{"formula": "WRuO4", "case": "(100) film, about 10 Å thick ({110} on the underlying tetragonal axes), with Se for the outermost O", "xc": "DFT (PBE)", "net spin moment [μ_B/atom]": 0.11}
{"formula": "(11-20) NaSnP surface", "sg": "#186", "case": "7.9 Å thick layer", "xc": "PBE0@PBE", "electron affinity [eV]": 2.13}
{"formula": "rock-salt NaF", "sg": "Fm-3m", "xc": "MACE-MPA-0 (machine-learned potential)", "bulk modulus B0 [GPa]": 38, "expt.": "bulk modulus = 46.7 GPa (villiaumite, piston-cylinder compression)"}
{"formula": "xenotime YPO4", "sg": "#141", "case": "V_P[0] center, calculated in a cell of 36 atoms", "xc": "DFT (r2SCAN)", "mean radial displacement of the defect's first coordination shell (positive outward) [Å]": -0.160, "max. displacement of host atoms [Å]": 0.340}
{"formula": "HfTaN2", "sg": "#187", "case": "V_Hf[0] center, calculated in a cell of 36 atoms", "xc": "DFT (PBE)", "density of electronic states g(E) within roughly 0.4 eV on either side of the Fermi level [states/eV per atom]": 0.289}
{"formula": "(110) chalcopyrite AgGaS2 surface", "sg": "#122", "case": "4.0 Å thick layer", "xc": "HSE06@PBE", "E_vac − E_VBM [eV]": 7.10}
{"formula": "GaTe", "case": "V_Te[0] center in a sheet, 36-atom simulation cell, biaxially strained in-plane by +2.4%", "xc": "hybrid DFT (HSE06)", "remark": "doubtful", "electron affinity [eV]": 4.49}
{"formula": "MoO3-II", "case": "N_O center (site 2 of 3), 1 out of 24", "xc": "DFT-LDA", "computed HOMO-LUMO gap [eV]": 0.716}
{"formula": "RuSbS", "sg": "P21/c", "case": "(001) surface, 8.6 Å film", "xc": "DFT (PBEsol)", "⟨dNN⟩ [Å]": 2.356, "separation of the film's two opposite outermost atomic planes [Å]": 6.817, "shortest interatomic contact [Å]": 2.241}
{"formula": "Sn2S3Te", "sg": "P3m1", "case": "Bi substituting for Te, 1 in 4", "xc": "PBE+D3(BJ)", "substitutional energy [eV]": -0.11}
{"formula": "GeP", "sg": "#12", "case": "nanosheet, 1-layer", "xc": "hybrid DFT (HSE06)", "remark": "doubtful: the result may owe much to the strain of another method's geometry", "electron affinity [eV]": 3.76}
{"formula": "TiHfCN", "sg": "#123", "xc": "DFT (PBEsol)", "lowest optical phonon frequency at Γ (imaginary shown as negative) [cm-1]": 224.0}
{"formula": "α-CuInSe2", "case": "Ti_In center, doped with 25% titanium", "xc": "DFT (PBEsol)", "a-axis length [Å]": 5.719, "unit cell dimension c [Å]": 11.52, "average bond length at the dopant site (4 nearest neighbors) [Å]": 2.469, "relative change in mean atomic volume [%]": -2.136}
{"formula": "Th2N2BrCl", "sg": "P21/m", "xc": "DFT (r2SCAN)", "a-axis length [Å]": 7.364, "lattice parameter b [Å]": 4.092, "unit cell dimension c [Å]": 8.193}
{"formula": "tetragonal PtS", "xc": "PBE0@PBE", "computed bandgap [eV]": 2.27, "expt.": "optical gap = 1.4 eV (at an unstated temperature, by diffuse reflectance)"}
{"formula": "ordered In0.5GaAl0.5O3", "sg": "#8", "case": "V_O[0] center (next to 1 Al, 2 Ga and 1 In), calculated in a cell of 30 atoms", "xc": "HSE06@PBE", "computed width of the largest electronic gap close to EF [eV]": 2.818, "computed HOMO-LUMO gap [eV]": 2.818}